First-principles data

Task: estimate the TPSS result for Mg₃Al₂SiO₈ (Cm) (remark: doubtful: it includes the strain energy of another functional's geometry).
Answer: enthalpy of formation -2.78 eV atom⁻¹

Q: What does r²SCAN give for CaMg₆Zn₆ (P6/mmm)?
A: The enthalpy of formation is -0.14 eV atom⁻¹.

Q: What does optB88-vdW give for a neutral C interstitial in MoPt₂SiGe₂ (Pmc2₁) (24-atom supercell, referenced to the pure elements) (remark: doubtful: it includes the strain energy of another functional's geometry)?
A: The formation energy is 2.56 eV.

Task: estimate the GGA-PBEsol result for Au-site Zn in La₃Au₃Sb₄ (I-43d) (1 out of 12) (remark: doubtful).
Answer: substitutional energy 0.91 eV

Task: estimate the r²SCAN result for the (101) CaLa₂Pt₂ surface (P4/mbm) (slab thickness = 14.4 Å).
Answer: surface energy 1.03 J m⁻²

Q: What does GGA-PBEsol give for CdHg2S3 (Imm2)?
A: The enthalpy of formation is -0.35 eV atom⁻¹.

Q: What does r²SCAN+SOC give for a neutral Ca vacancy (13-fold site) in Ca₉Bi₃N₂ (P-3m1) (28-atom host supercell) (remark: doubtful: the average over energy may be far from the value at the Fermi level itself, and can even change the other way)?
A: The electronic DOS in a window of about ±0.4 eV centered on the Fermi energy is 0.128 states/eV per atom.

Q: What does PET-OMAD-S (machine-learned potential) give for Mg₂La₄IrRh₅Ga₈ (Fmm2) (remark: doubtful: it relaxed to a cell whose proportions differ from the given one's by over 8%)?
A: The maximum zone-centre phonon frequency ω_max of the modelled cell is 286.7 1/cm and the energy relative to the composition-weighted average of MgLa₂Ir₃Ga₄ and MgLa₂Rh₃Ga₄ in their P-4m2 forms is -2.965 meV atom⁻¹.

Task: estimate the r²SCAN result for a neutral Al vacancy (12-fold site) in CoAl3 (Cmcm) (24-atom cell, Co-rich) (remark: doubtful: the cells may be in different spin or electronic states, so their differences needn't come from the stated change).
Answer: formation energy 1.35 eV

Q: What does HSE give for the (100) surface of SrIrNiSb2 (P4/nmm) (9.1 Å film)?
A: The work function φ is 4.07 eV.

Task: estimate the r²SCAN result for the (11-20) CaCuSb surface (P6₃/mmc) (slab thickness = 8.8 Å).
Answer: ionisation energy 4.04 eV

Task: estimate the optB88-vdW result for Bi-site Sc (site 2 of 2) in GeBi₄Te₇ (P-3m1) (1 out of 12) (remark: doubtful).
Answer: substitutional energy -2.50 eV

Task: estimate the r²SCAN+SOC result for Cu₄Te₂S (P2₁/m).
Answer: electronic DOS in a window of about ±0.4 eV centered on the Fermi energy 0.457 states/eV per atom

Task: estimate the LDA result for the (11-20) surface of InTeS2 (R-3m) (5.7 Å film).
Answer: work function φ 4.55 eV

Q: What does GGA-PBEsol give for WC-type ZrTe?
A: The incompressibility is 105 GPa.

Q: What does r²SCAN give for CN (Pnnm)?
A: The lattice parameter along the a axis is 3.933 angstrom, the b is 5.292 angstrom and the cell length c is 2.363 angstrom.
Experimentally, CN (Pnnm) has a = 3.935 Å (single crystal, synchrotron single-crystal XRD, on the paper's own axes).

Q: What does optB88-vdW give for Pd-site Cd (10-fold site) in Pd₃S (Cmcm) (1 out of 24)?
A: The electronic DOS in a window of about ±0.4 eV centered on the Fermi energy is 0.544 states/eV per atom.

Task: estimate the HSE result for In-site Y (site 1 of 2) in In₂GaAl₅N₈ (Cm) (1 out of 4).
Answer: computed max. energy gap near E_F 3.423 eV and computed energy gap between occupied and unoccupied states 3.423 eV

Task: estimate the GGA-PBEsol result for the (11-20) surface of IrCo4Ni3 (P3m1) (5.1 Å film).
Answer: magnetic moment 1.13 μB per atom

Task: estimate the PBEsol+DMFT result for the (111) MnIr₃ surface (Pm-3m) (slab thickness = 8.7 Å).
Answer: maximum long-time d-shell magnetic moment in the paramagnetic phase 3.627 Bohr magnetons and max. d-shell μ_inst 3.790 Bohr magnetons

Task: estimate the r²SCAN+D3(BJ) result for Hg-site Ga in Hg₂As₃Br (C2/c) (1 out of 12) (remark: doubtful: it includes the strain energy of another functional's geometry).
Answer: substitutional energy 0.25 eV

Task: estimate the HISS result for the (100) Ni₂Cu₁₃ surface (P-1) (slab thickness = 8.1 Å).
Answer: electronic DOS in a window of about ±0.2 eV centered on the Fermi energy 0.245 states/eV per atom

Q: What does r²SCAN give for Zn₂Hg₃Se₂Te₃ (Cm)?
A: The enthalpy of formation is -0.38 eV atom⁻¹.

Q: What does GGA-PBEsol give for the (100) Ta₄CS₅ surface (C2/m) (slab thickness = 7.3 Å)?
A: The work function φ is 4.21 eV.

Task: estimate the BLYP result for Ti₃FeIr₂ (P4/mmm) (remark: doubtful: it includes the strain energy of another functional's geometry).
Answer: enthalpy of formation -0.72 eV atom⁻¹

Q: What does r²SCAN give for In substituting for Al in Ta5Al3C (P-31m) (1 in 18)?
A: The substitutional energy is 1.28 eV.

Task: estimate the HSE result for the (0001) Fe₂Co₂Ge surface (R-3m) (slab thickness = 4.1 Å).
Answer: work function φ 3.74 eV

Q: What does GGA-PBEsol give for a neutral S interstitial in BaS (R-3m) (under +0.8% of biaxial strain in the (111) plane, 32-atom cell)?
A: The maximum host-atom displacement is 0.502 angstrom.

Q: What does r²SCAN give for the (110) HfTi₂Se surface (Cmcm) (slab thickness = 9.9 Å)?
A: The computed E_g is 0.00 eV.

Q: What does r²SCAN give for Mg₂CdS₂Se (Cmc2₁)?
A: The enthalpy of formation is -1.34 eV atom⁻¹.

Q: What does optB86b-vdW give for Sb₄Te₃SeBr₄ (P3m1)?
A: The hole effective mass m_h* harmonically averaged over directions is 0.843 m_0 and the energy relative to the composition-weighted average of SbTeBr and SbSeBr in their P3m1 forms is 3.034 meV atom⁻¹.

Task: estimate the GGA-PBEsol result for MnCo₄Ni₄ (I4/mmm).
Answer: elastic constant C13 176.6 GPa, elastic constant C33 278.8 GPa, elastic constant C44 156.7 GPa, maximum spin magnetic moment on a single atom 2.889 Bohr magnetons, Poisson's ratio ν_H in the Hill approximation 0.296 and v_L (polycrystal) 6.147 km s⁻¹